DFT results

Formula & Symmetry & System & Functional & Remark & Result & expt. \\
\hline
Ti3CN2 & No. 12 & C2/m ordered phase & PET-OMAD-S (machine-learned potential) & - & isotropic shear modulus μ (Hill approximation) 183.5 GPa; E_VRH 449.6 GPa; highest zone-center phonon frequency of the computed cell 709.6 cm^-1; E − E(C2/c ordering) -0.440 meV per atom; isotropic Poisson ratio (VRH) 0.225; longitudinal wave velocity of the polycrystalline aggregate 9.811 km/s & - \\
Hf2TiNiSi4 & No. 6 & - & MACE-MPA-0 (machine-learned potential) & without LO-TO splitting & highest-frequency Γ mode without LO–TO splitting 387 cm^-1 & - \\
Mo6PtAl & No. 200 & ε_[110] = +3%, uniaxial & EAM (force field) & - & strain energy per atom 11.43 meV per atom; axial stress under uniaxial loading (tensile positive) 7.648 GPa & - \\
β-Sn3N4 & - & ε_[0001] = +0.75%, uniaxial & DFT (LDA) & - & calculated bandgap energy 0.00 eV & unstrained Sn3N4 (Fd-3m): band gap 1.6 eV (powder, soft X-ray absorption and emission spectroscopy) \\
SiO2 & No. 227 & ε_[001] = +2.4%, uniaxial & Vashishta (force field) & - & average volume per atom 17.4 Å³ per atom & unstrained SiO2 (Fd-3m): volume 15.04 Å³/atom (diffraction) \\
SnGePbSiO8 & Imm2 & - & RPBE & - & calculated minimum direct band gap 0.593 eV & - \\
YLuO3 & No. 194 & ε_[0001] = -2.4%, uniaxial & DFT-PBEsol & - & average lateral strain 0.565 % & - \\
Hf2ZrTiSe8 & No. 164 & - & rev-vdW-DF2 & - & average volume per atom 24.2 Å³ per atom & - \\
WZ AlAs & - & - & GFN1-xTB (tight binding) & - & elastic constant C44 22.00 GPa; isotropic Poisson ratio (VRH) 0.320; empirical-model Hv 4.140 GPa; longitudinal wave velocity of the polycrystalline aggregate 5.154 km/s; aggregate shear-wave velocity VS 2.651 km/s; Debye temperature (elastic) 316.9 K & AlAs (F-43m): Knoop hardness 5 GPa, longitudinal speed of sound 5.7 km/s (approximate, derived from GaAs/AlAs superlattice line frequencies with elastic model, along growth axis, Raman folded acoustic phonons); AlAs (sphalerite, F-43m): Debye temperature 400 K; AlAs (zincblende, F-43m): Poisson's ratio 0.26 \\
ordered Cd0.5Zn0.5Cl2 & - & isolated sheet & r2SCAN+D3(BJ) & - & EA 3.20 eV & - \\
Be2YN2Cl & No. 187 & (0001) plane strained biaxially by -1.6% & HSE06@PBE & - & calculated minimum direct band gap 2.706 eV & - \\
VMoN2 & No. 123 & - & DFT-r2SCAN & doubtful & formation energy -0.68 eV/atom & - \\
GeSi2N4 & No. 160 & ε_[1-100] = +2.4%, uniaxial & GFN1-xTB (tight binding) & doubtful & reciprocal of the direction-averaged inverse hole effective mass 2.963 m_e & - \\
ScTaO4 & P-4m2 & at 7.5 GPa & DFT (LDA) & - & average volume per atom 9.7 Å³ per atom & - \\
Zr2VWSe8 & - & isolated sheet & DFT-r2SCAN & not the ground state & work function 5.35 eV & - \\
Ta6O13 & No. 12 & - & DFT-PBE & - & D(E) averaged from about 0.4 eV below to about 0.4 eV above EF 0.275 states/eV per atom & - \\